Simulation summary

Calculations on cubic iridium platinum silicide (IrPtSi) [#216] with RPA@r2SCAN yield a formation energy of -0.62 eV per atom.
Calculations on trigonal scandium gallium aluminum nitride (Sc$_3$GaAl$_2$N$_6$) [#156] (at the lattice parameters of In$_3$GaAl$_2$N$_6$) with MACE-MPA-0 (machine-learned potential) yield a lowest optical phonon at the zone centre (negative if imaginary) of 64.36 cm⁻¹.
Calculations on tetragonal scandium indium aluminum nitride (ScIn$_2$AlN$_4$) [#82] with PET-OMAD-S (machine-learned potential) yield a bulk modulus of 148 GPa.
Calculations on hexagonal calcium ruthenium arsenide (CaRuAs) [#187] with SevenNet-l3i5 (machine-learned potential) yield a volume of 21.4 Å³ per atom.
Calculations on cubic potassium calcium cobalt hydride (KCaCoH$_6$) [#216] with DFT-r2SCAN (remark: without LO-TO splitting) yield a highest zone-center phonon of 1823 cm⁻¹.
Calculations on trigonal SiSe$_2$ [#164] with vdW-DF-C09 yield a volume of 21.3 Å³ per atom. In experiments on SiSe2 (Ibam), the volume is 28.28 Å³/atom (diffraction).
Calculations on cubic intermetallic NbPtGa [#216] with DFT-PBEsol yield a shear modulus (Hill average) of 71.77 GPa, a Young's modulus (Hill average) of 190.4 GPa, an elastic constant C11 of 249.3 GPa, an elastic constant C12 of 149.7 GPa and an elastic constant C44 of 91.67 GPa.
With DFT-r2SCAN, we obtain for cubic intermetallic ErAu$_5$ [#216] a formation energy of -0.38 eV per atom.
With DFT-r2SCAN, we obtain for Rb4IrO4 [C2/m] a lattice constant a of 9.689 Å, a lattice constant b of 6.519 Å, a lattice constant c of 6.379 Å, a density of 5.146 g/cm³, a mean distance to the nearest neighbour of 2.323 Å and a β of the conventional cell of 106.7 °.
Calculations on trigonal Cd$_4$Zn$_4$S$_7$Se [#156] with DFT-HSE06 yield a theoretical band gap of 1.75 eV.
With AM05, we obtain for YCuOTe [P4/nmm] (at 5 GPa) (remark: without LO-TO splitting) a highest zone-center phonon of 509 cm⁻¹.
With DFT-r2SCAN, we obtain for tetragonal platinum sulfide (PtS) [#131] ([001], [100] shear strain component = +0.75%) a mean distance to the nearest neighbour of 2.321 Å, a shortest distance from Pt to its first shell of neighbours of 2.321 Å and a longest distance from Pt to its first shell of neighbours of 2.323 Å.
With DFT (LDA), we obtain for rhombohedral Sr$_2$CuO$_2$I [#166] a theoretical smallest direct gap of 2.421 eV.
With PET-MAD-S 1.6 (machine-learned potential), we obtain for wurtzite ZnTe [#186] (biaxial ε$_∥$ = -0.75%, (10$\bar{1}$0) plane) an energy relative to the unstrained cell of 0.880 meV/atom and a mean in-plane stress, positive in tension of -0.679 GPa.
Calculations on chalcopyrite AgInS$_2$ ([100], [001] shear strain component = +3%) with DFT-HSE06 yield a lowest optical phonon at the zone centre (negative if imaginary) of 39.03 cm⁻¹.
Calculations on tetragonal intermetallic V$_2$Ni$_4$AlGa$_5$ [#139] with PET-OMat-S (machine-learned potential) yield a shear modulus (Hill average) of 55.83 GPa, a Young's modulus (Hill average) of 148.8 GPa, a highest zone-centre vibration of the computed cell of 318.2 cm⁻¹, an energy of mixing from VNi2Al3 and VNi2Ga3 in the P4/mmm structure of -17.03 meV/atom, a Poisson's ratio (Hill average) of 0.333 and a longitudinal speed of sound in a polycrystal of 5.398 km/s.
With DFT-r2SCAN, we obtain for orthorhombic intermetallic MoPd$_2$ [#71] a density of 11.55 g/cm³, a mean distance to the nearest neighbour of 2.724 Å, a lattice constant a of 2.737 Å, a lattice constant b of 3.954 Å, a lattice constant c of 8.207 Å and a mean distance from the Mo site to its 12 nearest neighbours of 2.755 Å.
Calculations on tetragonal SrLa$_2$O$_2$F$_4$ [#139] with evGW0@PBEsol yield a theoretical smallest direct gap of 5.658 eV.
Calculations on trigonal ZrSn$_2$S$_2$Se$_4$ [#156] with HSE06+D3(BJ) yield a theoretical band gap of 1.13 eV.
With DFT (LDA), we obtain for tetragonal intermetallic IrPtSn$_4$ [#123] ((001) biaxial strain, ε$_∥$ = +1.6%, ε$_⊥$ = 0) an energy relative to the unstrained cell of 9.269 meV/atom and a mean in-plane stress, positive in tension of 4.254 GPa.
Calculations on cubic intermetallic TaRuCu$_4$ [#216] with DFT-PBEsol yield a lowest optical phonon at the zone centre (negative if imaginary) of 109.2 cm⁻¹.
With DFT-r2SCAN, we obtain for monoclinic calcium tungsten oxide (CaWO$_4$) [#13] (biaxial ε$_∥$ = -1.6%, (100) plane) a longest distance from O to its first shell of neighbours of 2.387 Å and a strain normal to the (100) plane of 1.163 %.
With OFR2, we obtain for tetragonal magnesium rhodium nickel carbide (MgRh$_2$NiC) [#123] (biaxial ε$_∥$ = -1.6%, (110) plane) a density of states within about 0.2 eV of the Fermi level of 0.273 states/eV per atom, an energy relative to the unstrained cell of 7.197 meV/atom and a mean in-plane stress, positive in tension of -5.828 GPa.
With DFT-HSE06, we obtain for orthorhombic tantalum oxide (Ta$_2$O$_5$) [#65] (optimized from a Cmmm geometry) a lattice constant a of 3.836 Å, a lattice constant b of 13.02 Å, a lattice constant c of 3.849 Å, a density of 7.634 g/cm³, a mean distance to the nearest neighbour of 1.931 Å and a shortest distance from Ta to another atom of 1.897 Å. When Ta2O5 (orthorhombic) is measured, the density is 8.02 g/cm³ (theoretical density).